- In3As2Sb(11-20) surface (space group #156), 6.6 Å film: DFT (PBEsol) ionisation energy 4.82 eV
- LiCoAs(1 0 0) surface (space group #129), 9.4 Å film: DFT (PBE) mean NN distance 2.415 angstrom, height difference between the highest and lowest nuclei in the film 7.907 angstrom, shortest interatomic distance d_min 2.247 angstrom
- SrAgCoAs2 (space group P4/nmm), (100) surface, 8.7 Å film: revPBE (remark: doubtful: it includes the strain energy of another functional's geometry) γ_surf 0.69 J/m²
- stannic oxide (SnO2) (space group #137), neutral F_{i}, 24-atom cell: DFT (PBE) total spin magnetic moment of the cell 1 Bohr magnetons, largest atomic spin magnetic moment 0.138 Bohr magnetons
- MnFePd3Ni3 (space group #115), neutral V_{Ni} (next to 4 Fe, 4 Ni and 4 Pd), 32-atom cell: DFT (PBEsol) (remark: doubtful) total spin magnetic moment of the cell 37.52 Bohr magnetons
- ZrWN2 (space group #187): DFT (r2SCAN) (remark: doubtful: it includes the strain energy of another functional's geometry) E_f -0.89 eV per atom
- Sc6AlIn3N10 (space group Pm): DFT (PBE) (remark: doubtful) CBM effective mass 0.59 m₀
- ordered Sn0.125Si0.875C (space group #6), neutral V_{Si} (site 5 of 7), 32-atom cell, from the pure elements: DFT (PBE) energy of formation 6.15 eV
- Hg3Bi2S2Cl8 (space group C2/m): r2SCAN+D3(BJ) lattice parameter a 13.03 angstrom, b 7.428 angstrom, lattice constant c 9.296 angstrom, conventional unit cell angle β 117.2 deg [measured: a = 12.938, b = 7.383, c = 9.261 Å (on the paper's own axes)]
- Hf3ZrSSe7 (space group Cm): PET-MAD-S 1.6+D3(BJ) (machine-learned potential) bulk modulus B 32 GPa
- VMoS2Se2 (space group #187), neutral Mo_{V}, 24-atom cell, from the pure elements: PBE+D3(BJ) energy of formation 0.25 eV
- CSi7 (space group Amm2), As substituting for C, 1 in 4: DFT (PBE) (remark: doubtful: it includes the strain energy of another functional's geometry) ΔE_sub -1.80 eV
- Ni2CuSn(1 0 0) surface (space group #40), 4.2 Å film: DFT (PBE) (remark: doubtful: it includes the strain energy of another functional's geometry) γ_surf 1.32 J/m²
- YSc4N5 (space group #12): PET-OMAD-S (machine-learned potential) E_f -2.02 eV per atom
- ordered Sn0.75Ge0.25Te (space group #221): DFT (PBEsol) Hill shear modulus 34.32 GPa, polycrystalline Young's modulus (Hill) 83.44 GPa
- ordered PbS0.6Se0.4(11-20) surface (space group #166), 4.2 Å film: DFT (LDA) (remark: doubtful: it includes the strain energy of another functional's geometry) γ_surf 0.34 J/m²
- Nb3Te4(0001) surface (space group #176), 9.0 Å film: DFT (PBEsol) γ_surf 1.02 J/m²
- β-mercuric sulfide(1 1 0) surface (space group #216), 6.2 Å film: DFT (PBEsol) mean NN distance 2.490 angstrom, height difference between the highest and lowest nuclei in the film 4.458 angstrom, shortest interatomic distance d_min 2.463 angstrom
- Zr2Sn2S5Se3 (space group #6): PET-OMAD-S+D3(BJ) (machine-learned potential) wavenumber of the lowest-lying optical phonon at the Brillouin zone centre (negative if imaginary) 56.49 cm⁻¹
- WMo2(0 1 0) surface (space group #65), 6.7 Å film: PET-OMAD-S (machine-learned potential) γ_surf 3.32 J/m²
- K3AgCrSeO8 (space group #156): HSEsol (remark: doubtful: it includes the strain energy of another functional's geometry) enthalpy of mixing ΔH_mix from the P-3m1 end members K3AgCr2O8 and K3AgSe2O8 -0.019 meV/atom
- ZrSnTe4, atomically thin sheet: r2SCAN+D3(BJ) electronic DOS in a window of about ±0.4 eV centered on the Fermi energy 0.359 states/eV per atom
- rock-salt BaS (space group Fm-3m), (110) surface, 6.7 Å film: revPBE+D3 ionisation energy 2.71 eV [measured: BaS (cubic, Fm-3m): ionisation energy = 4.9 eV (298 K, photoelectric threshold)]
- germanium phosphide (GeP), Se_{P} (site 1 of 3) in a sheet, 1 in 18: DFT (LDA) lattice parameter a 3.622 angstrom, b 20.88 angstrom, height difference Δz between the highest and lowest atoms 4.965 angstrom, mean dopant-site bond length (CN = 3) 2.474 angstrom, relative variation of the area per atom 0.790 %